compound  space group  system  lab value  theory  result
Y2In2Se5S  Cm  -  -  HSE06+D3(BJ)  calculated min. direct gap 1.379 eV
Ga3AlPAs3  Pmm2  uniaxial strain ε = +0.75% along [010]  -  HSE06  calculated min. direct gap 1.831 eV
ZnAlAsS  R3m  +3% biaxial strain in (10-10), no Poisson relaxation  -  HSE06  calculated min. direct gap 1.903 eV
SiO2  Ibam  uniaxial strain ε = -1.2% along [100]  unstrained SiO2 (P42/mnm): optical gap 8.75 eV (single crystal, 290 K, optical absorption threshold)  PBEsol+D3  calculated min. direct gap 5.942 eV
pyrargyrite Ag3SbS3  -  -  -  PBEsol  calculated min. direct gap 0.970 eV
MgZn3Se2Te2  P3m1  -  -  r²SCAN0  calculated min. direct gap 2.642 eV
AgAuBr2Cl2  P-1  -  -  GLLB-SC  calculated min. direct gap 1.170 eV
MoSnS4  I-4  -  -  r2SCAN  calculated min. direct gap 0.258 eV
CdAsS2Br  C2/m  -  -  HSE06  calculated min. direct gap 1.768 eV
zinc blende MgSe  -  +3% (110) biaxial strain  unstrained MgSe (zinc blende, F-43m): band gap 4.05 eV (300 K)  HSE06  calculated min. direct gap 3.249 eV
ScCu3Ga2O6  P-3m1  using the ScCu3In2O6 cell parameters  -  PBEsol  calculated min. direct gap 0.658 eV
HgYOSe  C2  -  -  WC  calculated min. direct gap 1.525 eV
Al3BP3As  Pmm2  -1.5% biaxial strain in the (001) plane  -  HSE06  calculated min. direct gap 1.530 eV
Al3AsSb2  Imm2  -  -  LAK  calculated min. direct gap 1.686 eV
AgAlSe2  P-4m2  -  AgAlSe2 (I-42d): band gap 2.55 eV  mTASK  calculated min. direct gap 2.629 eV
ZnGa2SnO6  P-3m1  -  -  HLE17  calculated min. direct gap 0.395 eV
Zn4InGaO7  P63/mmc  +3% uniaxial strain along [1-100]  -  MVS  calculated min. direct gap 1.782 eV
PbMoSe4  I41/a  -  -  HSE06  calculated min. direct gap 0.891 eV
AuAlS2  C2/c  -  -  HSE06  calculated min. direct gap 2.068 eV
CsKPdCl4  Pmmm  +3% biaxial strain in the (001) plane  -  HSE06  calculated min. direct gap 3.284 eV
CsAgPbF6  P312  -  -  PBEsol  calculated min. direct gap 1.087 eV
Cs2CoS2F  P-3m1  +0.75% uniaxial strain along [0001]  -  HSE06  calculated min. direct gap 2.235 eV; strain energy 0.362 meV atom⁻¹; tension-positive uniaxial stress 0.701 GPa
AlB3P3As  Pm  -  -  HSE12s  calculated min. direct gap 1.199 eV
BaSrSn2S4  P2/m  -  -  GW (G0W0 from HSE06)  calculated min. direct gap 2.058 eV
BSe  R-3m  at 0.5 GPa  -  LDA  calculated min. direct gap 2.820 eV
perovskite-type RbTaO3  -  -  -  HSE06  calculated min. direct gap 3.880 eV
PbCdSTe  R3m  -  -  HSE06  calculated min. direct gap 2.055 eV; directional harmonic mean hole mass ⟨1/m_h*⟩⁻¹ 0.502 mₑ
SrCa2As2  P-3m1  -  -  r²SCANh  calculated min. direct gap 2.724 eV
Zr2SSe3  C2/m  -  -  r²SCAN+rVV10  calculated min. direct gap 0.719 eV
LiBaP  P4/nmm  using the LiBaAs cell parameters  -  HSE03  calculated min. direct gap 0.892 eV
Na2CaCd2Te4  C2/m  -  -  evGW0@PBEsol  calculated min. direct gap 2.061 eV
CsInW2O8  P-3m1  -3% (10-10) biaxial strain  -  HSE06  calculated min. direct gap 6.239 eV